Simulation summary

## rock salt HfN
LDA results
volume: 11.2 Å³/atom
experiment: volume = 11.53 Å³/atom (diffraction)

## Co2Pd (I4/mcm, No. 140)
vdW-DF-C09 results
magnetic moment: 1.33 μB/atom

## ScGe2SbTe5 (P3m1, No. 156), (0001) in-plane biaxial strain of -3%
GW (G0W0@PBE) results
calculated band gap: 0.52 eV

## CaCoTlIn3 (Pmma)
PBE results
lattice constant a: 8.775 Å
lattice constant b: 4.255 Å
lattice constant c: 7.538 Å

## ordered In0.5Al0.5Bi (R3m, No. 160), same cell size and shape as InAlSb2
PET-MAD-S 1.6 (machine-learned potential) results
shear modulus (Hill average): 19.89 GPa
Young's modulus (Hill average): 53.67 GPa
elastic constant C11: 89.70 GPa
elastic constant C12: 46.03 GPa
elastic constant C13: 40.84 GPa
elastic constant C33: 98.35 GPa

## KZn2BO3Cl2 (R32), -0.8% biaxial strain in the (0001) plane
HSE06@PBE results
calculated band gap: 5.69 eV
experiment: unstrained KZn2BO3Cl2 (R32): optical gap = 6.39 eV (UV absorption)

## ZnAl2Se4 (Ama2, No. 40)
HSEsol results
remark: doubtful: it includes the strain energy of another functional's geometry
energy relative to the I-4 order: 20.97 meV/atom

## β-ZrNCl, (0001) in-plane biaxial strain of -4.5%, no out-of-plane cell relaxation
HSE06 results
calculated band gap: 2.73 eV
experiment: unstrained ZrNCl (R-3m): band gap = 2.5 eV

## PbHg3Se2Te2 (Cm)
PBE+D3(BJ) results
remark: doubtful: the gap is so narrow that the bands may be inverted
electron effective mass: 0.14 m_e

## BaCaNb2O6 (Amm2, No. 38)
PBEsol results
formation energy: -2.94 eV/atom

## rhombohedral Ni3Se2 (R32, No. 155), (0001) in-plane biaxial strain of -1.5%
PBEsol results
lowest optical phonon at the zone centre (negative if imaginary): 159.3 cm⁻¹

## NbMo2ReS8 (P-6m2, No. 187)
rVV10 results
remark: doubtful: it includes the strain energy of another functional's geometry
formation energy: -0.83 eV/atom

## In2Al2P3As (Pm, No. 6)
PBE results
remark: doubtful: it includes the strain energy of another functional's geometry
formation energy: -0.38 eV/atom

## geikielite (MgTiO3) (R-3, No. 148), (0001) in-plane biaxial strain of +1%
PBE results
energy relative to the unstrained cell: 2.337 meV/atom
mean in-plane stress, positive in tension: 3.828 GPa

## CdMnS2 (Cm, No. 8), uniaxial [100] strain of -1.2%
PBE results
longest distance from Cd to its first shell of neighbours: 2.567 Å
mean transverse strain: 0.407 %

## Ga2NAs (P3m1, No. 156)
RPBE results
volume: 17.9 Å³/atom

## Ru (Fm-3m)
PBE results
density of states within about 0.2 eV of the Fermi level: 1.128 states/eV per atom
mean Fermi velocity: 6.590 10⁵ m/s
shear modulus (Hill average): 189.0 GPa
Young's modulus (Hill average): 473.2 GPa
elastic constant C11: 483.6 GPa
elastic constant C12: 235.1 GPa
experiment: Ru (P63/mmc): shear modulus = 172 GPa; Ru (cph, P63/mmc): Young's modulus = 417 GPa

## HfS2, free-standing 2D crystal
PW91 results
electron effective mass: 0.44 m_e

## TlAu3S2 (C2/m, No. 12)
r2SCAN results
calculated smallest direct gap: 0.924 eV

## ordered W0.5Mo0.5S2 (P-3m1, No. 164)
HSE06 results
calculated smallest direct gap: 1.951 eV
experiment: W0.5Mo0.5S2 (alloy, P63/mmc): smallest direct gap = 1.85 eV (photoluminescence)

## MoGeSi (I4mm)
PBE results
volume: 14.5 Å³/atom

## Al2Se2ClBr (Pmm2, No. 25), (001) in-plane biaxial strain of -2.4%
PBE+D3(BJ) results
energy relative to the unstrained cell: 11.06 meV/atom
mean in-plane stress, positive in tension: -3.289 GPa

## Cu3Au-type MnNi3, (111) in-plane biaxial strain of +0.5%
r2SCAN results
magnetic moment: 1.38 μB/atom
experiment: unstrained MnNi3 (Cu3Au type, Pm-3m): saturation moment per atom = 1.1 μB (0 K, ordered state)

## Li2InPb (Fm-3m, No. 225)
r2SCAN results
lowest optical phonon at the zone centre (negative if imaginary): 64.62 cm⁻¹